Simulation summary

SnNiCuPd (#216), under 5 GPa pressure; DFT (PBEsol); unit cell dimension a: 6.040 angstrom; volumetric mass density: 10.47 g/cc; mean NN distance: 2.615 angstrom
LiPdGa2 (Fm-3m), at 15 GPa; r2SCAN meta-GGA; unit cell dimension a: 5.877 angstrom; volumetric mass density: 8.273 g/cc; mean NN distance: 2.545 angstrom; shortest Pd–X distance (X in the first shell): 2.545 angstrom; longest Pd–neighbour distance in the first coordination sphere: 2.545 angstrom; volumetric change: -10.92 %; vs observed: LiPdGa2 (Fm-3m) at ambient pressure: a = 6.055 Å (diffraction)
ordered Sn0.5Ge0.25Si0.25O2 (#6), -1.5% (001) biaxial strain; DFT (PBEsol); unit cell dimension a: 4.437 angstrom; b-axis lattice constant: 2.970 angstrom; c-axis length: 9.327 angstrom; volumetric mass density: 6.298 g/cc; mean NN distance: 1.897 angstrom; shortest Si–X distance (X in the first shell): 1.764 angstrom
tetragonal PbTiO3 (P4mm), +3% uniaxial strain along [110]; DFT (PBEsol); unit cell dimension a: 3.936 angstrom; volumetric mass density: 8.024 g/cc; mean NN distance: 2.016 angstrom; shortest Ti–X distance (X in the first shell): 1.787 angstrom; longest Ti–neighbour distance in the first coordination sphere: 1.987 angstrom; vs observed: unstrained PbTiO3 (P4mm): density 7.9 g/cm³ (single crystal); unstrained PbTiO3 (P4mm): a = 3.905, c = 4.156 Å (298 K, diffraction)
MnNb (#65); DFT (PBEsol); unit cell dimension a: 3.112 angstrom; b-axis lattice constant: 4.461 angstrom; c-axis length: 4.043 angstrom; volumetric mass density: 8.749 g/cc; mean NN distance: 2.551 angstrom
Fe3Co2Pt (Imma), -0.5% biaxial strain in the (001) plane; DFT (PBE); unit cell dimension a: 3.891 angstrom; b-axis lattice constant: 6.427 angstrom; c-axis length: 11.83 angstrom; volumetric mass density: 10.79 g/cc; mean NN distance: 2.467 angstrom; shortest Co–X distance (X in the first shell): 2.419 angstrom
ordered W0.25Mo0.75S1.5Se0.5 (#8), under 1.5 GPa pressure; r²SCAN+D3(BJ); unit cell dimension a: 25.18 angstrom; b-axis lattice constant: 3.188 angstrom; c-axis length: 5.518 angstrom; volumetric mass density: 6.314 g/cc; mean NN distance: 2.416 angstrom; shortest Mo–X distance (X in the first shell): 2.392 angstrom
TaAlLiP3 (#40); DFT (PBEsol); unit cell dimension a: 5.019 angstrom; b-axis lattice constant: 7.123 angstrom; c-axis length: 12.96 angstrom; volumetric mass density: 4.411 g/cc; mean NN distance: 2.386 angstrom; shortest Li–X distance (X in the first shell): 2.495 angstrom
Zr2MnO5 (#63); PBE+U; unit cell dimension a: 4.007 angstrom; b-axis lattice constant: 10.58 angstrom; c-axis length: 10.79 angstrom
Al4Ga2As3Sb3 (#8), -1.5% (100) biaxial strain; DFT (PBEsol); unit cell dimension a: 18.37 angstrom; b-axis lattice constant: 4.124 angstrom; c-axis length: 8.260 angstrom; volumetric mass density: 4.560 g/cc; mean NN distance: 2.495 angstrom; shortest Sb–X distance (X in the first shell): 2.593 angstrom
chromium trioxide (CrO3) (#40), +0.75% strain applied along the [001] axis; PBE+D3(BJ); unit cell dimension a: 5.748 angstrom; b-axis lattice constant: 8.447 angstrom; c-axis length: 4.818 angstrom; volumetric mass density: 2.839 g/cc; mean NN distance: 1.626 angstrom; shortest O–X distance (X in the first shell): 1.581 angstrom; vs observed: CrO3 (Ama2): a = 5.743, b = 8.557, c = 4.789 Å (diffraction, on the paper's own axes); unstrained CrO3 (Ama2): density 2.8 g/cm³
cubic copper nitride; DFT (PBEsol); unit cell dimension a: 3.786 angstrom; volumetric mass density: 6.263 g/cc; mean NN distance: 1.893 angstrom; shortest N–X distance (X in the first shell): 1.893 angstrom; longest N–neighbour distance in the first coordination sphere: 1.893 angstrom; vs observed: a = 3.817 Å (anti-ReO3), density 5.84 g/cm³ (D0_9)
NbNa2SbO6 (#146); DFT (PBE); unit cell dimension a: 5.410 angstrom; c-axis length: 15.99 angstrom; volumetric mass density: 4.383 g/cc; mean NN distance: 2.053 angstrom
PbSi2Ge3 (#21), -1.5% (010) biaxial strain; DFT (PBE); unit cell dimension a: 5.751 angstrom; b-axis lattice constant: 17.74 angstrom; c-axis length: 5.802 angstrom; volumetric mass density: 5.401 g/cc; mean NN distance: 2.480 angstrom; shortest Pb–X distance (X in the first shell): 2.680 angstrom
tetrataenite (FeNi), +0.75% (001) biaxial strain; DFT (PBEsol); unit cell dimension a: 2.502 angstrom; c-axis length: 3.504 angstrom; volumetric mass density: 8.672 g/cc; mean NN distance: 2.490 angstrom; shortest Ni–X distance (X in the first shell): 2.490 angstrom; longest Ni–neighbour distance in the first coordination sphere: 2.502 angstrom; vs observed: unstrained FeNi (tetrataenite, P4/mmm): a = 2.533, c = 3.582 Å (X-ray diffraction), density 8.28 g/cm³
Mo2W (#164); r2SCAN meta-GGA; unit cell dimension a: 4.471 angstrom; c-axis length: 2.737 angstrom; volumetric mass density: 13.16 g/cc; mean NN distance: 2.735 angstrom; shortest W–X distance (X in the first shell): 2.737 angstrom; longest W–neighbour distance in the first coordination sphere: 2.740 angstrom
ordered MoS0.25Se1.75 (#6); PBE+D3(BJ); unit cell dimension a: 5.645 angstrom; b-axis lattice constant: 3.261 angstrom; c-axis length: 12.67 angstrom; volumetric mass density: 6.896 g/cc; mean NN distance: 2.494 angstrom; β (conventional cell): 90.01 degrees
ReVMo2S8 (#187), -2% (0001) biaxial strain; PBE+D3(BJ); unit cell dimension a: 3.088 angstrom; c-axis length: 23.93 angstrom; volumetric mass density: 5.758 g/cc; mean NN distance: 2.374 angstrom; shortest S–X distance (X in the first shell): 2.325 angstrom; longest S–neighbour distance in the first coordination sphere: 2.397 angstrom
TiKSSe (#25); DFT-LDA; unit cell dimension a: 3.898 angstrom; b-axis lattice constant: 4.044 angstrom; c-axis length: 7.164 angstrom; volumetric mass density: 2.911 g/cc; mean NN distance: 2.505 angstrom
In3GaS4 (I422), at 0.5 GPa; r2SCAN meta-GGA; unit cell dimension a: 7.676 angstrom; c-axis length: 6.558 angstrom; volumetric mass density: 4.662 g/cc; mean NN distance: 2.687 angstrom; avg. NN distance at the S site (2 neighbors): 2.490 angstrom
NbAsP (#8); DFT (PBEsol); unit cell dimension a: 9.099 angstrom; b-axis lattice constant: 3.307 angstrom; c-axis length: 13.39 angstrom; volumetric mass density: 6.605 g/cc; mean NN distance: 2.513 angstrom; β (conventional cell): 97.03 degrees
ordered LiTa0.5Nb0.5O3 (#146), +2% strain applied along the [0001] axis; DFT (PBE); unit cell dimension a: 5.162 angstrom; c-axis length: 14.24 angstrom; volumetric mass density: 5.817 g/cc; mean NN distance: 1.938 angstrom; shortest O–X distance (X in the first shell): 1.897 angstrom; longest O–neighbour distance in the first coordination sphere: 2.315 angstrom
fluorite lead fluoride; DFT-LDA; unit cell dimension a: 5.806 angstrom; volumetric mass density: 8.322 g/cc; mean NN distance: 2.514 angstrom; vs observed: a = 5.94 Å (diffraction), density 7.75 g/cm³ (cubic)
Al7Cd3Co3 (#194); DFT (PBE); unit cell dimension a: 7.907 angstrom; c-axis length: 7.613 angstrom